First-principles data

C23H11F5O2S2 (P-1), at 0.5 GPa | PET-OMat-S+D3(BJ) (machine-learned potential) | volume 10 Å³ per atom; vs experimental value: C23H11F5O2S2 (P-1) at ambient pressure: volume = 11.21 Å³/atom (293 K, diffraction)
PdCoNiAuIn6 (Pm), +1.5% biaxial strain in the (001) plane | r²SCAN | volume 20 Å³ per atom
NaZn4As3 (R-3m), +1.6% uniaxial strain along [11-20] | HSE06 | volume 21 Å³ per atom; vs experimental value: unstrained NaZn4As3 (R-3m): volume = 20.61 Å³/atom (200 K, diffraction)
In2Al5P4As3 (R3m) | GFN1-xTB (tight binding) | volume 23 Å³ per atom
ZrNbPt12Sb2 (I4/mmm) | PBEsol | volume 16 Å³ per atom
Au2ZnSiS3Se (Cm) | PET-OMat-S (machine-learned potential) | volume 24 Å³ per atom
ZnPbHg4S2Se4 (Cm) | r²SCAN | volume 28 Å³ per atom
Pb2CGe (R3m), -0.75% uniaxial strain along [0001] | r²SCAN | volume 25 Å³ per atom
SiSSe (Pmm2) | r2SCAN+D3(BJ) | volume 23 Å³ per atom
SrRuO3 (P63mc), at 15 GPa | HSE06 | volume 12 Å³ per atom; vs experimental value: SrRuO3 (Pnma) at ambient pressure: volume = 12.08 Å³/atom (diffraction)
Sr2In6Sn (P-3m1) | LDA | volume 27 Å³ per atom
CuAuInAlTe4 (I-4), +0.8% biaxial strain in the (110) plane | PBEsol | volume 30 Å³ per atom
CdV2O6 (Amm2) | MACE-MPA-0+D3(BJ) (machine-learned potential) | volume 18 Å³ per atom; vs experimental value: CdV2O6 (C2/m): volume = 12.01 Å³/atom (diffraction)
C16H11IO (P1) | rVV10 (remark: doubtful: the cell isn't fully relaxed) | volume 11 Å³ per atom
Fe5Co2Ni (P42/mmc) | MEAM (force field) | volume 12 Å³ per atom
CsOsF6 (R-3m), +1% uniaxial strain along [1-100] | HSE06 | volume 20 Å³ per atom
RhCu3Al3 (R3m) | HSE06 | volume 14 Å³ per atom
Sr3Bi2Te6 (R-3m) | r2SCAN+D3(BJ) | volume 36 Å³ per atom
LaNi2Ge (Cmcm), +1.6% biaxial strain in the (001) plane | r²SCAN | volume 18 Å³ per atom
HfPdNiGa (F-43m) | PBEsol | volume 15 Å³ per atom
Mo2CrTaN4 (P-3m1) | MACE-MPA-0 (machine-learned potential) | volume 10 Å³ per atom
C4H8Cl2N8Zn (P21/c), at 6 GPa | rVV10 | volume 9 Å³ per atom; vs experimental value: C4H8Cl2N8Zn (P21/c) at ambient pressure: volume = 12.12 Å³/atom (293 K, diffraction)
Zr2RhCo (R-3m) | PBEsol | volume 16 Å³ per atom
Ba2FeCu3Ga10 (Cm), at 7.5 GPa | r²SCAN | volume 17 Å³ per atom